Simulation summary

formula  space group  case  functional  remark  result  experiment
Sb2AsS2  C2/m  Si substituting for As, 1 in 6  HSE06+D3(BJ)  doubtful: it includes the strain energy of another functional's geometry  energy of substitution 1.13 eV  -
Au5Sc  P-62m  -  r²SCAN+SOC  -  DOS within ~0.4 eV of EF 0.478 states/eV per atom  -
NbCo2Ga  Fm-3m  (110) surface, 8.3 Å film  BEEF-vdW  -  net magnetic moment μ 0.12 μB per atom  -
VPd3  Pm-3m  -  MEAM (force field)  -  modulus of rigidity (Hill average) 64.38 GPa; VRH Young's modulus 176.1 GPa; single-crystal elastic constant C11 271.2 GPa; single-crystal elastic constant C12 196.4 GPa; single-crystal elastic constant C44 92.62 GPa; polycrystalline Poisson's ratio ν (Hill average) 0.367  VPd3 (I4/mmm): shear modulus = 75.5 GPa (ultrasonic sound velocities at 10 MHz)
stannite Cu2ZnGeSe4  I-42m  Cr substituting for Cu, 1 in 8  DFT (PBEsol)  -  energy of substitution 0.95 eV  -
Ba2Cr2O8Sr  R3m  neutral Ba vacancy defect (Vac_Ba) (6-fold site), 26-atom cell, chemical potentials of the pure elements  DFT (PBEsol)  -  defect formation energy 5.07 eV  -
Al5CoHf  P4/mmm  neutral Al antisite on the Hf site (Al_Hf), 28-atom cell, chemical potentials of the pure elements  PET-OMat-S (machine-learned potential)  -  defect formation energy 2.11 eV  -
InNOZn  Pca2_1  -  HSE06 hybrid DFT  -  theoretical smallest valence-to-conduction band gap at the same k-point 1.349 eV  -
TiSi2C3  Cm  neutral C vacancy (site 4 of 6), 48-atom cell, from the pure elements  r2SCAN meta-GGA  -  defect formation energy 3.01 eV  -
HgZn2S2Se  P3m1  neutral Se vacancy (next to 1 Hg and 3 Zn), 36-atom cell, from the pure elements  DFT-LDA  doubtful: it includes the strain energy of another functional's geometry  defect formation energy 2.72 eV  -
SnBGe10  P1  close pair  HSE06 hybrid DFT  doubtful: it includes the strain energy of another functional's geometry  energy change ΔE on forming the pair from isolated defects 0.119 eV  -
AlCu2InS2Se2  C2  (100)-oriented surface, film 13.8 angstroms in thickness  r2SCAN meta-GGA  -  ionization energy 5.02 eV  -